Computed values

We ran r2SCAN+rVV10 on zinc blende TeZn and found that its formation energy is -0.53 eV per atom. Experiment gives it a formation enthalpy of -119 kJ/mol (at 298 K).

We ran r2SCAN+rVV10 on Rb<sub>2</sub>HfF<sub>6</sub> (rubidium hafnium fluoride) (P-3m1, No. 164) and found that its formation energy is -3.74 eV per atom.

When CeMgHg2 (Fm-3m) is calculated with r2SCAN, the formation energy is -0.48 eV per atom.

We ran PBEsol on L21-AlNi<sub>2</sub>Ti and found that its formation energy is -0.64 eV per atom.

We ran r2SCAN on Cr3Si-type AlNb<sub>3</sub> and found that its formation energy is -0.22 eV per atom. In the lab, it shows a formation enthalpy of -77 kJ/mol (powder, 298 K, Knudsen effusion vapour pressure).

We ran r2SCAN on Sr2YBiO6 (Fm-3m) and found that its formation energy is -2.58 eV per atom.

When elpasolite Br<sub>6</sub>Cs<sub>2</sub>LiY is calculated with r2SCAN+rVV10, the formation energy is -2.10 eV per atom.

We ran PBEsol on elpasolite Cs2NaLuCl6 (Fm-3m) and found that its formation energy is -2.19 eV per atom. In the lab, Cs2NaLuCl6 (Fm-3m) shows a formation enthalpy of -2390 kJ/mol (ideal cryolite (elpasolite), cubic, single crystal, 298 K, solution calorimetry with thermochemical cycle).

When F<sub>6</sub>GeRb<sub>2</sub> (P-3m1, No. 164) is calculated with r2SCAN+rVV10, the formation energy is -3.06 eV per atom.

We ran r2SCAN on KScO<sub>2</sub> (potassium scandium oxide) (R-3m, No. 166) and found that its formation energy is -3.02 eV per atom.